First-principles data

r2SCAN predicts that iron sulfarsenide (FeAsS) [P2$_1$, monoclinic] (remark: without LO-TO splitting) has a highest phonon wavenumber at q = 0 (without LO–TO splitting) of 446 cm-1. r2SCAN gives NaAgS [P4/nmm] (remark: without LO-TO splitting) a highest phonon wavenumber at q = 0 (without LO–TO splitting) of 253 cm-1. r2SCAN+rVV10 gives TeO2 [P21/c] (remark: without LO-TO splitting) a highest phonon wavenumber at q = 0 (without LO–TO splitting) of 765 cm-1. Experimentally, TeO2 (P41212) has a highest zone-centre phonon of 786 cm⁻¹ (at 85 K, by Raman scattering, on a single crystal). r2SCAN+rVV10 predicts that Tl2HgSnTe4 [I-42m] (remark: without LO-TO splitting) has a highest phonon wavenumber at q = 0 (without LO–TO splitting) of 186 cm-1. r2SCAN+rVV10 predicts that PbSb$_2$Te$_4$ [R-3m, rhombohedral] (remark: without LO-TO splitting) has a highest phonon wavenumber at q = 0 (without LO–TO splitting) of 166 cm-1. r2SCAN predicts that Na7Hf6F31 [R-3] (remark: without LO-TO splitting) has a highest phonon wavenumber at q = 0 (without LO–TO splitting) of 603 cm-1. r2SCAN+rVV10 predicts that sodium lanthanum sulfide (NaLaS$_2$) [R-3m, rhombohedral] (remark: without LO-TO splitting) has a highest phonon wavenumber at q = 0 (without LO–TO splitting) of 250 cm-1. r2SCAN predicts that Ba$_2$Sr$_2$As$_2$O [I4/mmm, tetragonal] (remark: without LO-TO splitting) has a highest phonon wavenumber at q = 0 (without LO–TO splitting) of 318 cm-1. r2SCAN gives CsGeF$_3$ [R3m, rhombohedral] (remark: without LO-TO splitting) a highest phonon wavenumber at q = 0 (without LO–TO splitting) of 486 cm-1. r2SCAN predicts that Na$_2$PdF$_6$ [P321, trigonal] (remark: without LO-TO splitting) has a highest phonon wavenumber at q = 0 (without LO–TO splitting) of 619 cm-1. r2SCAN gives KIn(OH)$_4$ [C2, monoclinic] (remark: without LO-TO splitting) a highest phonon wavenumber at q = 0 (without LO–TO splitting) of 3715 cm-1. r2SCAN+rVV10 predicts that Cs2HgSe2 [Pbam] (remark: without LO-TO splitting) has a highest phonon wavenumber at q = 0 (without LO–TO splitting) of 259 cm-1.